Calculated properties

Ag8BaLa2Sr (Immm) by HSE06 hybrid DFT → volume 27.5 Å³ per atom
CuNi6Ta (P-6m2) by GGA-PBEsol → volume 11.3 Å³ per atom
columbium, -1% biaxial strain in the (001) plane by EAM (force field) → volume 17.9 Å³ per atom [experiment: unstrained Nb (Im-3m): volume 17.98 Å³/atom (diffraction)]
Ca2AuPd (P4/mmm) by LAK → volume 24.1 Å³ per atom
CoLaSi (I41md) by r2SCAN meta-GGA → volume 20.1 Å³ per atom
Al3As4Ga2P (Imm2) by r²SCAN+SOC → volume 22.3 Å³ per atom
AlInPSb (R3m) by r2SCAN meta-GGA → volume 27.3 Å³ per atom
AlInNb2O8 (Cm) by DFT-LDA → volume 12.6 Å³ per atom
C4Si2TaTi (P3m1) by HSE06 hybrid DFT → volume 11.9 Å³ per atom
Co4HfRh (F-43m) by GGA-PBEsol → volume 12.4 Å³ per atom
Ge2SSeTe2 (P3m1) by HSE06+D3(BJ) → volume 22.6 Å³ per atom
GeSi3 (P-6m2) by GFN1-xTB (tight binding) → volume 22.6 Å³ per atom
Ba2MgSi (Amm2) by r2SCAN meta-GGA → volume 37.6 Å³ per atom
InGa5As6 (P31m), -3% uniaxial strain along [11-20] by GGA-PBEsol → volume 23.1 Å³ per atom
Cd5Mg2S7 (R3m) by r²SCAN+rVV10+SOC → volume 24.3 Å³ per atom
Ca3F2Ge (Cmcm) by DFT-LDA → volume 20.6 Å³ per atom